PBEsol gives tetragonal Pd6TaSc (space group P4/mmm, no. 123) (+1.5% [001] uniaxial strain) an average transverse strain of -0.465 %.
PBEsol gives YAl7N8 (space group P4/mmm) a calculated minimum direct band gap of 0.297 eV.
PBEsol gives an isolated sheet of ordered GaTe0.5Se0.5 (strained +0.5% along both in-plane axes) (remark: doubtful) an electron affinity of 4.23 eV.
r2SCAN gives tetragonal HfAl2PbO6 (space group P4/mmm, no. 123) a calculated minimum direct band gap of 3.499 eV.
PBEsol predicts that tetragonal MnCoLuSi2 (space group I-4m2, no. 119) has an average DOS within approximately ±0.2 eV of the Fermi level of 0.936 states/eV per atom, a DOS spin polarization near E_F of -56.33 % and a maximum local spin moment of 1.124 Bohr magnetons.
SevenNet-0 (machine-learned potential) predicts that B20 CoGe has a heat of formation of -0.24 eV/atom.
GW (G0W0 from PBE) gives HfTiO4 (space group I-4m2) (+0.8% biaxial strain in the (001) plane) a calculated minimum direct band gap of 4.314 eV.
LDA gives Tl2ClI (space group Amm2) a calculated bandgap energy of 1.39 eV.
r2SCAN+rVV10 predicts that cubic Cu2Ru (space group Fm-3m, no. 225) (remark: doubtful) has an average DOS within approximately ±0.2 eV of the Fermi level of 0.414 states/eV per atom, a ⟨v_F⟩ of 2.761 10⁵ m/s and a DOS spin polarization near E_F of -47.11 %.
PBE predicts that tetragonal RuFe (space group P4/mmm, no. 123) (remark: doubtful) has a softest optical mode frequency at q = 0 (negative if unstable) of 154.2 1/cm.
PBEsol predicts that rhombohedral Sb (-1.5% (0001) biaxial strain) (remark: doubtful) has an average DOS within approximately ±0.2 eV of the Fermi level of 0.121 states/eV per atom.
r2SCAN gives cubic CaP6 (space group Pm-3m, no. 221) a theoretical density of 1.933 g/cm^3, a mean nearest-neighbour distance of 2.315 Å, an a of 5.789 Å and a P-site bond length averaged over the 5 nearest neighbours of 2.544 Å.
PBEsol predicts that monoclinic WTaV2C4 (space group C2/m, no. 12) has a calculated bandgap energy of 0.00 eV.
LDA predicts that TaTiC (space group P3m1) has an average DOS within approximately ±0.2 eV of the Fermi level of 0.969 states/eV per atom and a ⟨v_F⟩ of 2.701 10⁵ m/s.
r2SCAN predicts that tetragonal Pb4C3Ge (space group P-4m2, no. 115) (under biaxial strain of +3% in the (001) plane, other dimensions fixed) has a calculated bandgap energy of 0.00 eV.
LDA gives rhombohedral Co4Mn2GeSb (space group R-3m, no. 166) (-1% (0001) biaxial strain) a DOS spin polarization near E_F of -28.92 %, a maximum local spin moment of 3.008 Bohr magnetons, a total energy per atom referenced to zero strain of 3.113 meV/atom and a ⟨σ_∥⟩ (tension positive) of -3.968 GPa.
MACE-MPA-0 (machine-learned potential) predicts that rhombohedral Sn2NiPtHf2 (space group R3m, no. 160) (+0.75% (0001) biaxial strain) has an average volume per atom of 20.5 Å³/atom.
PET-OMAD-S (machine-learned potential) predicts that WC (space group F-43m) has a heat of formation of 0.54 eV/atom. Experimentally, WC (hexagonal, P-6m2) has a formation enthalpy of -38.1 kJ/mol (298 K, error above 10%).
PET-MAD-S 1.6 (machine-learned potential) predicts that B2 ZnAu (space group Pm-3m, no. 221) (+1% (001) biaxial strain) has a total energy per atom referenced to zero strain of 0.196 meV/atom and a ⟨σ_∥⟩ (tension positive) of 0.218 GPa.
PBEsol gives PbCaTi2O6 (space group I-42m) a theoretical density of 6.302 g/cm^3, a mean nearest-neighbour distance of 2.067 Å, an a of 5.429 Å, a c of 7.850 Å and a Pb-site bond length averaged over the 12 nearest neighbours of 2.747 Å.
LDA predicts that orthorhombic HfSi2 (space group Immm, no. 71) has a calculated bandgap energy of 0.00 eV. Experiment gives HfSi2 (Cmcm) a band gap of 0 eV (metallic, no gap).
rigid-ion Morse (force field) predicts that monoclinic ordered Sn0.5Ge0.25Si0.25O2 (space group Pm, no. 6) (-1.5% (001) biaxial strain) has an average volume per atom of 10.2 Å³/atom.
SevenNet-0 (machine-learned potential) gives tetragonal Al2YLaO6 (space group P4/mmm, no. 123) a heat of formation of -3.28 eV/atom.
PBE gives tetragonal GeSi11 (space group P-4m2, no. 115) (+1.2% (001) biaxial strain) a CBM effective mass of 0.27 mₑ.
PBEsol predicts that Ti3C2Si (space group P63/mmc) (-1.6% biaxial strain in the (0001) plane) has an average volume per atom of 11.5 Å³/atom. In the lab, unstrained Ti3C2Si (P63/mmc) shows a volume of 11.96 Å³/atom (diffraction).
PET-MAD-S 1.6 (machine-learned potential) gives monoclinic ordered Sn0.25Si0.25Ge0.5O2 (space group P2/m, no. 10) a softest optical mode frequency at q = 0 (negative if unstable) of 149.9 1/cm.
revPBE predicts that tetragonal Al4Ni2PtCo (space group I4/mmm, no. 139) (-1% (001) biaxial strain) has an average DOS within approximately ±0.2 eV of the Fermi level of 0.480 states/eV per atom, a DOS spin polarization near E_F of -22.14 % and a maximum local spin moment of 0.890 Bohr magnetons.
LDA gives monoclinic Ga2ScYO6 (space group P21/c, no. 14) a CBM effective mass of 0.38 mₑ.
PBEsol+D3(BJ) gives orthorhombic Na3Sb (space group Pmm2, no. 25) (same cell size and shape as Ag3Sb) a ⟨v_F⟩ of 7.440 10⁵ m/s.
MACE-MPA-0 (machine-learned potential) gives elpasolite FeNaK2F6 an average volume per atom of 15.4 Å³/atom.
r2SCAN predicts that Ni2SiO4 spinel (ferromagnetic order) has a maximum local spin moment of 1.645 Bohr magnetons. When Ni2SiO4 (Pnma) is measured, the ordered moment is 2.08 μB (for Ni, the larger of two sites' moments, at 2 K, by neutron diffraction, on a powder).
PBE0 gives Sc3GaN4 (space group P4/mmm) (+2.4% shear strain between [100] and [001]) a calculated minimum direct band gap of 1.919 eV.